Calculated properties

When CaLiBi (P4/nmm, tetragonal) is calculated with DFT-r2SCAN, the harmonic mean of the directional hole effective masses is 0.212 m_e.
When LaAu$_3$SiAl (P2/m, monoclinic) (on the lattice of LaAu3GaAl) is calculated with DFT-PBEsol, the DOS within ~0.2 eV of E$_F$ is 0.380 states/eV per atom.
When Zn2SnGeO6 (R3) is calculated with DFT-r2SCAN, the effective mass of electrons is 0.23 m_e.
When SrB$_2$SnO$_6$ (R$\bar{3}$, rhombohedral) (on the lattice of CaB2SnO6) is calculated with optB88-vdW, the calculated E$_g$ (direct) is 4.500 eV.
We ran DFT (LDA) on BaLaTi$_2$O$_6$ (Fm$\bar{3}$m, cubic) (on the lattice of BaLaFe2O6) and found that its avg. NN distance r$_{NN}$ is 2.058 angstrom and its mean distance between the titanium site and the 6 closest atoms is 1.900 angstrom.
When a 2D sheet of Sn$_2$ZnO$_3$ (+2% biaxial strain in its plane) is calculated with DFT-PBE, the lowest zone-center optical phonon frequency (negative if imaginary) is 36.16 cm^-1.
We ran DFT-PBE on a 2D sheet of WSSe (remark: doubtful) and found that its valence band maximum below the vacuum level is 5.47 eV.
We ran DFT-r2SCAN on Hf3SnO8 (Amm2) and found that its harmonic mean of the directional hole effective masses is 1.530 m_e.
We ran revTPSS on ordered Sr$_{0.5}$Ca$_{0.5}$Hf$_{0.5}$Zr$_{0.5}$O$_3$ (F$\bar{4}$3m, cubic) (remark: doubtful) and found that its harmonic mean of the directional hole effective masses is 1.229 m_e.
We ran r²SCAN+rVV10 on KLaNb$_2$O$_6$ (P4/mmm, tetragonal) and found that its DOS within ~0.2 eV of E$_F$ is 0.286 states/eV per atom.
We ran WC on a 2D sheet of AgGaSeTe and found that its DOS within ~0.2 eV of E$_F$ is 0.927 states/eV per atom.
Experiment gives LaHfNO2 (Pnma) a band gap of 3.35 eV. We ran HSE06@PBE on LaHfNO$_2$ (I2$_1$2$_1$2$_1$, orthorhombic) and found that its calculated E$_g$ is 3.66 eV.